compound, symmetry, case, functional, remark, result, measured
LaTe2, C2/m, -, PET-OMAD-S (machine-learned potential), -, formation energy -1.1 eV per atom, -
CoGa2Ni, P4/mmm, -, optB88-vdW, -, magnetic moment 0.2 μB per atom, -
As3In5PSb, Imm2, -, HSEsol, -, theoretical band gap 0.2 eV, -
Au3Sc2Zn, P-3m1, -, PBEsol, -, formation energy -0.7 eV per atom, -
As2EuMg2, P-3m1, -, PBEsol, -, density 4.976 g/cm³; mean distance to the nearest neighbour 2.736 Å; lattice constant a 4.362 Å; lattice constant c 7.098 Å; mean distance from the Eu site to its 6 nearest neighbours 3.081 Å, "a = 4.393, c = 7.321 Å (X-ray diffraction)"
CoMo4Nb, Cmm2, -, HSE06, -, volume 15 Å³ per atom, -
Cd2InLa3, P4/mmm, -, LDA, "doubtful: the average over energy may be far from the value at the Fermi level itself, and can even change the other way", density of states within about 0.2 eV of the Fermi level 1.339 states/eV per atom, -
HgMg3S4, Cmmm, -, PBEsol, without LO-TO splitting, highest zone-center phonon 318 cm⁻¹, -
BrCl7Sr4, Pm, -, PBEsol, -, static dielectric constant 6, -
Al3As6GaIn2, P31m, -, SevenNet-l3i5 (machine-learned potential), -, formation energy -0.4 eV per atom, -
MgZrIrIn, F-43m, -, TM, -, electron effective mass 1.06 electron masses, -
LiTa2, P2_1/m, at 20 gigapascals, PBEsol, -, lowest optical phonon at the zone centre (negative if imaginary) 68.27 cm⁻¹, -
Au3Zn, Cmmm, -, r2SCAN, -, volume 17 Å³ per atom, Au3Zn (Cmce): volume 16.26 Å³/atom (diffraction)
Br5LiSn2, P1, -, PBEsol, -, theoretical smallest direct gap 1.830 eV, -
As2LaMgNi2, P-3m1, -, PBEsol, -, density of states within about 0.2 eV of the Fermi level 0.505 states/eV per atom; shear modulus (Hill average) 56.57 GPa; Young's modulus (Hill average) 145.4 GPa; elastic constant C11 220.8 GPa; elastic constant C12 77.57 GPa; elastic constant C13 71.39 GPa, -
AgMo3NbTa, Cmm2, -, PBEsol, -, volume 16 Å³ per atom, -
Cd3Mg2S5, Imm2, -, PBEsol, -, static dielectric constant 8, -
As4Br4SSe3, Cm, -, HSE06+D3, -, volume 28 Å³ per atom, -
Co2Si2TaTi, Amm2, -, MACE-MPA-0 (machine-learned potential), doubtful: it relaxed to a cell whose proportions differ from the given one's by over 8%, volume 13 Å³ per atom, -
beta-NaFeO2-type GeN2Zn, -, [100] axis strained uniaxially by -2%, r2SCAN, -, volume 11 Å³ per atom, unstrained GeN2Zn (Pna21): volume 11.40 Å³/atom (diffraction)
MoP2, Cmc2_1, -1.5% axial strain along [100] at fixed cross-section, PET-OMat-S (machine-learned potential), -, "energy relative to the unstrained cell 2.785 meV/atom; uniaxial stress, positive in tension -4.117 GPa", -
HfMo5Ga2, P-4m2, -, SOGGA, -, density of states within about 0.2 eV of the Fermi level 0.576 states/eV per atom, -
GeRu2Sn, P4/mmm, -, PBEsol, -, phonon-limited resistivity at 300 K 10 μΩ cm, -
Cd2Zn2SeS3, C2, on the lattice of Mg2Zn2SeS3, HSE06, -, theoretical smallest direct gap 2.534 eV, -